DFT results

Task: estimate the DD-r²SCANH with spin-orbit coupling result for ordered Mg₀.₅Hg₀.₂₅Zn₀.₂₅Se (I4̄2m).
Answer: theoretical VBM–CBM gap 2.46 eV

Task: estimate the DFT (r2SCAN) result for the (10-11) surface of ScCo6Ge6 (P6/mmm).
Answer: vacuum work function 4.12 eV

Q: What does DFT (r2SCAN) give for CInSc₂ MAX phase(0001) surface?
A: The γ_surf is 1.35 J/m².

Q: What does hybrid DFT (HSE06) give for BiSe₂ (bismuth selenide) (C2/m)?
A: The theoretical minimum vertical gap between the valence and conduction bands is 1.32 eV.

Task: estimate the DFT-PBEsol result for Ga₈Se (gallium selenide) (I4/mmm).
Answer: ρ 6.35 g/cm^3, energy relative to competing phases 142 meV/atom and DOS at EF 0.40 per eV per atom

Task: estimate the HSE06+D3 result for (CH₃NH₃)₂ZnBr₄ (Cmce).
Answer: enthalpy of formation -0.50 eV per atom

Q: What does hybrid DFT (HSE06) give for In4GeS4 (Pa-3)?
A: The theoretical VBM–CBM gap is 2.01 eV.

Q: What does r²SCAN+rVV10 give for Y2SnSb (Cmcm)?
A: The theoretical VBM–CBM gap is 0.00 eV.

Task: estimate the DFT (r2SCAN) result for Nb₄V₂Si₅ (niobium vanadium silicide) (Ibam).
Answer: elastic shear modulus 130 GPa and Young's modulus E 323 GPa

Task: estimate the DFT (r2SCAN) result for YFe₅B₂ (yttrium iron boride) (P4/mmm).
Answer: ρ 6.42 g/cm^3, energy relative to competing phases 371 meV/atom, cohesive energy per atom 4.85 eV per atom and DOS at EF 0.36 per eV per atom

Task: estimate the r²SCAN+rVV10 result for the (100) surface of Ba2Al (C2/m).
Answer: vacuum work function 2.54 eV

Q: What does DFT (r2SCAN) give for CaSnO3 (Pnma)?
A: The clamped-ion permittivity ε∞ computed with the r2SCAN functional is 3.94.

As measured, MnSn2 (I4/mcm) has a volume of 20.13 Å³/atom (diffraction).
Q: What does PBEsol, at 300 K with vibrations give for intermetallic MnSn₂ (I4/mcm)?
A: The mean atomic volume at T = 300 K from the PBEsol functional with lattice vibrations is 19.37 Å³/atom.

Q: What does r²SCAN, from the optical spectrum give for Ca5Si7 (P-62m)?
A: The Drude plasma frequency is 2.56 eV.

Q: What does DFT (LDA) give for nevskite (BiSe)?
A: The magnetic moment is 0.00 μ_B/atom.

Q: What does HSE06, on the structure from r²SCAN+U give for CoTa2O6 (P42/mnm)?
A: The ε_inf is 4.81.

Q: What does r²SCAN+rVV10 give for ε-GaSe?
A: The magnetic moment is 0.00 μ_B/atom.

Q: What does Boltzmann equation in r²SCAN+U give for Ti₂VO₄ (titanium vanadium oxide) (Fdd2)?
A: The relative contribution of phonon coherences to the lattice thermal conductivity at 300 K (BTE, r2SCAN+U) is 4.47 % and the r2SCAN+U BTE mode-averaged phonon linewidth normalized by frequency at 300 K is 1.33 %.

Q: What does r²SCAN, with independent particles give for ordered Hf₀.₇₅Ti₀.₂₅N (R3̄m)?
A: The optical constant k of the film at 365 nm is 0.85 and the thin-film refractive index (n) at λ = 365 nm is 0.95.

Q: What does r²SCAN+rVV10 give for CaCd₂Te₃ (calcium cadmium telluride) (Cc)?
A: The volume per atom is 37.5 Å³/atom.

Measurements on Sr8Cu3In4N5 (Immm) find a density of 5.26 g/cm³ (orthorhombic, single crystal, calculated from X-ray cell).
Q: What does DFT (r2SCAN) give for Sr₈Cu₃In₄N₅ (strontium copper indium nitride) (Immm)?
A: The ρ is 5.26 g/cm^3, the energy relative to competing phases is -8 meV/atom, the cohesive energy per atom is 3.61 eV per atom and the DOS at EF is 0.15 per eV per atom.

Task: estimate the phonons at Γ and the response to a field (r²SCAN+rVV10) result for Cl₂I₂Nb (Immm).
Answer: static dielectric constant εs (AMSET input) 8.5 and effective polar phonon energy 24 meV

Q: What does DFT (r2SCAN) give for Tm₅Rh₄Ge₁₀ (thulium rhodium germanide) (P4/mbm) (remark: 4f moments left out)?
A: The magnetic moment is 0.00 μ_B/atom.

Task: estimate the r²SCAN, from the Fermi surface result for Tl2Nb3Se6 (R32).
Answer: average plasma frequency ωp 1.86 eV